First-principles data

orthorhombic Na2PdAs2 [No. 63] / r2SCAN+rVV10 / mean atomic volume: 22.3 Å³/atom
trigonal NaHg2InO4 [No. 164] / r²SCAN / mean atomic volume: 15.9 Å³/atom
BaSrPt [Pnma] / r²SCAN / mean atomic volume: 38.1 Å³/atom
Heusler Cu2ZrAl [Fm-3m] / r²SCAN / mean atomic volume: 14.9 Å³/atom
orthorhombic CaPdH [No. 63] / r²SCAN / mean atomic volume: 15.9 Å³/atom
TiTa2NbB4 [Pmm2] / r²SCAN / mean atomic volume: 11.1 Å³/atom
Ag2InRhF8 [P2] / r2SCAN+rVV10 / mean atomic volume: 14.5 Å³/atom
orthorhombic Pd2TeI2 [No. 66] / r2SCAN+rVV10 / mean atomic volume: 30.8 Å³/atom
ThFe3Co2 [P6/mmm] / PBE / mean atomic volume: 14.9 Å³/atom
β-MoB [No. 63] / r²SCAN / mean atomic volume: 10.3 Å³/atom [experiment: MoB (I41/amd): volume = 10.23 Å³/atom (diffraction)]
tetragonal Nb5GaSn2 [No. 140] / r²SCAN / mean atomic volume: 18.4 Å³/atom [experiment: volume = 18.13 Å³/atom (diffraction)]
orthorhombic Li3NbO4 [No. 59] / LDA / mean atomic volume: 10.0 Å³/atom [experiment: Li3NbO4 (C2/m): volume = 9.39 Å³/atom (20 K, diffraction)]
rhombohedral Y2AsTe [No. 166] / r²SCAN / mean atomic volume: 27.0 Å³/atom
Ba2CaPbF8 [I4/mmm] / r²SCAN / mean atomic volume: 17.5 Å³/atom
Cu2PtGe [P4/mmm] / r²SCAN / mean atomic volume: 13.4 Å³/atom
tetragonal Rb6K2O [No. 139] / r2SCAN+rVV10 / mean atomic volume: 67.7 Å³/atom
NaPdH [P4/mmm] / r²SCAN / mean atomic volume: 12.4 Å³/atom
monoclinic AgHg3Te3I [No. 8] / r²SCAN / mean atomic volume: 35.8 Å³/atom
cubic K2IrH6 [No. 225] / r²SCAN / mean atomic volume: 15.2 Å³/atom
tetragonal RaHfN2 [No. 129] / r²SCAN / mean atomic volume: 18.8 Å³/atom
rock-salt MnS / r²SCAN / mean atomic volume: 17.3 Å³/atom [experiment: volume = 17.82 Å³/atom (diffraction)]
cubic BaPt [No. 221] / r²SCAN / mean atomic volume: 28.1 Å³/atom [experiment: BaPt (P63/mmc): volume = 30.01 Å³/atom (293 K, diffraction)]
monoclinic K2(HTeO3)2·H2O [No. 4] / r2SCAN+rVV10 / mean atomic volume: 14.0 Å³/atom
monoclinic TiO2 [No. 12] / PBEsol / mean atomic volume: 10.9 Å³/atom [experiment: TiO2 (P42/mnm): volume = 10.41 Å³/atom (diffraction)]
SrSiO2(OH)2 [Fdd2] / r²SCAN / mean atomic volume: 10.8 Å³/atom
cubic VCo [No. 221] / r²SCAN / mean atomic volume: 12.1 Å³/atom
CuInHfO4 [R3m] / r²SCAN / mean atomic volume: 14.5 Å³/atom
rhombohedral LuHBr2 [No. 160] / r2SCAN+rVV10 / mean atomic volume: 20.9 Å³/atom
trigonal Hg2W2TeSe3 [No. 156] / r2SCAN+rVV10 / mean atomic volume: 23.2 Å³/atom
triclinic AgP6I [No. 2] / r²SCAN / mean atomic volume: 26.7 Å³/atom
orthorhombic BeHCl [No. 19] / r²SCAN / mean atomic volume: 14.0 Å³/atom
hexagonal Rb2HfGe3O9 [No. 176] / r²SCAN / mean atomic volume: 15.9 Å³/atom